Calculated properties

- MgZnO2 in R-3m, +1% uniaxial strain along [11-20]: PBEsol+D3 softest optical mode frequency at q = 0 (negative if unstable) 120.3 cm^-1
- ordered Ge0.5Si0.5O2 in Cmmm, -1.2% [001] uniaxial strain: DFT-PBEsol static ε_r 12.3
- NaCu3O2 in R-3m: DFT-PBEsol crystallographic density D_x 4.753 g/cm3, average nearest-neighbor distance 1.882 Å, cell parameter a 5.992 Å
- cubic strontium titanate, biaxial ε_∥ = +0.75%, (001) plane: DFT-HSE06 calculated E_g^dir 3.670 eV; vs expt.: unstrained SrTiO3 (cubic perovskite, Pm-3m): smallest direct gap 3.77 eV (single crystal, 300 K, spectroscopic ellipsometry)